DFT results

monoclinic ZrTaW2C4 in C2/m, at 4.5 GPa by PBEsol → mean atomic volume 11 Å³/atom
triclinic CdHgV2O6 in P1, P1 site ordering, fraction of unlike pairs = 100% by AM05 → calculated electronic band gap 0.6 eV
monoclinic V3SSe5 in Cm by r²SCAN+D3(BJ) → formation energy -0.9 eV per atom
tetragonal Fr2NiH4 in I4/mmm, at 1.5 GPa by r²SCAN+rVV10 (remark: doubtful) → hole conductivity effective mass (directional harmonic mean) 6.309 m₀
trigonal SrMnSO6 in P312 by PBEsol → bulk elastic modulus 129 GPa
tetragonal TiZnAu in I4mm by r2SCAN → near-Fermi-level density of states (DOS, window half-width ≈ 0.2 eV) 0.498 states/eV per atom, average vF 5.666 10⁵ m/s, near-EF spin polarization 3.73 %, max. atomic spin moment ms 0.771 Bohr magnetons
monoclinic Hf6CN5 in C2/m by MACE-MPA-0 (machine-learned potential) → mean atomic volume 12 Å³/atom
rhombohedral Pb4CdS4Se in R3m by MACE-MPA-0 (machine-learned potential) → mean atomic volume 26 Å³/atom
NbPt3 in I4/mmm, +1.2% biaxial strain in the (001) plane by AM05 (remark: doubtful: the average over energy may be far from the value at the Fermi level itself, and can even change the other way) → near-Fermi-level density of states (DOS, window half-width ≈ 0.2 eV) 0.517 states/eV per atom
orthorhombic BaTi2O5 in Pnma, +1.5% (100) biaxial strain by r2SCAN → mean atomic volume 14 Å³/atom [measured: unstrained BaTi2O5 (C2): volume = 12.70 Å³/atom (293 K, diffraction)]
Fe3Co3Pt2Ni2 in Pm by mBEEF → magnetic moment per atom 1.7 μ_B/atom
trigonal W2Nb2CN in P3m1 by r2SCAN → near-Fermi-level density of states (DOS, window half-width ≈ 0.2 eV) 0.458 states/eV per atom
monoclinic C2H4O2SSe in Pc, under uniaxial strain of -2% in the [010] direction by HSE06+D3 → calculated electronic band gap 4.4 eV
monoclinic Mg2Ge2P3As in C2 by PET-MAD-S 1.6 (machine-learned potential) → mean atomic volume 23 Å³/atom
wurtzite-derived Zn2PN3, under uniaxial strain of +2.4% in the [100] direction by PBEsol → calculated Eg^dir 3.373 eV
tetragonal Pb4CdTe5 in I4/mmm, -2% (001) biaxial strain by PBEsol → strain-induced change in total energy 10.93 meV per atom, mean in-plane stress σ∥ (positive = tensile) -2.829 GPa